Task: estimate the HSE06 result for PtCoO2 (R-3m) (+3% biaxial strain in the (10-10) plane).
Answer: mean atomic volume 10.5 Å³/atom

Q: What does r2SCAN give for Ga4Al3N5P2 (Cm)?
A: The average distance from P to its 4 nearest neighbors is 2.301 Å.

Task: estimate the PBEsol result for CaMn2P2 (P-3m1) (uniaxial [0001] strain of +1.5%).
Answer: electronic density of states near the Fermi level (within about 0.2 eV) 0.657 states/eV per atom, DOS spin polarization near E_F 15.99 %, largest local spin magnetic moment μ_spin 1.679 Bohr magnetons, strain energy 1.754 meV/atom and axial stress under uniaxial loading (tensile positive) 2.382 GPa
As measured, CaMn2P2 (P-3m1) has an ordered moment of 4.2 μB (for Mn, give or take 0.5, at a low temperature, by neutron diffraction, on a single crystal).

Task: estimate the PBEsol result for BaCa3Al8 (P3m1).
Answer: elastic stiffness c33 94.83 GPa, elastic stiffness c44 35.86 GPa, VRH Poisson's ratio 0.213, aggregate compressional wave velocity V_P 5.940 km/s, transverse elastic wave velocity in the polycrystal 3.589 km/s and Debye temperature from elastic constants 422.0 K

Task: estimate the PBEsol result for Pb2Zn2STe2Se (Pm).
Answer: mean atomic volume 27.9 Å³/atom

Q: What does PBEsol give for MgCN2 (R-3m) (at p = 16 GPa)?
A: The mean atomic volume is 9.5 Å³/atom.

Task: estimate the TPSSh result for Ga2Al2N3P (Cmm2) (+1% biaxial strain in the (001) plane).
Answer: calculated lowest direct band-gap energy E_dir 0.765 eV

Task: estimate the HSE06 result for Pd9InSb2 (P-3m1).
Answer: mean atomic volume 16.0 Å³/atom

Task: estimate the GAM result for CuAlS2 (P63/mmc) (under uniaxial strain of +2.4% in the [11-20] direction, other dimensions fixed).
Answer: strain energy 2.934 meV/atom and axial stress under uniaxial loading (tensile positive) 2.188 GPa

Q: What does r2SCAN give for TaZnGe2 (P4/mmm)?
A: The E_form is 0.19 eV per atom.

Task: estimate the PET-OMat-S (machine-learned potential) result for Ti2Al5Ag (Amm2).
Answer: bulk modulus B 109 GPa

Task: estimate the HSEsol+SOC result for Ba2AsTaO6 (Fm-3m).
Answer: calculated energy band gap 3.20 eV

Q: What does HSE06 give for LaBi2O4I (P4/mmm)?
A: The mean atomic volume is 19.5 Å³/atom.
In the lab, LaBi2O4I (P4/mmm) shows a volume of 19.32 Å³/atom (diffraction).

Q: What does PBEsol give for BaTa2As2O11 (R-3m) (+1.2% biaxial strain parallel to (11-20)) (remark: without LO-TO splitting)?
A: The highest optical phonon frequency at Γ is 1035 cm^-1.

Q: What does rVV10 give for 1T-SiTe2 (uniaxial [11-20] strain of -2%)?
A: The mean atomic volume is 28.6 Å³/atom.

Task: estimate the r²SCAN+rVV10 result for BaSrTa2O6 (P4/mmm) (under +3.6% shear between [001] and [110]).
Answer: electronic density of states near the Fermi level (within about 0.2 eV) 0.241 states/eV per atom, strain energy 3.475 meV/atom and shear stress τ 2.407 GPa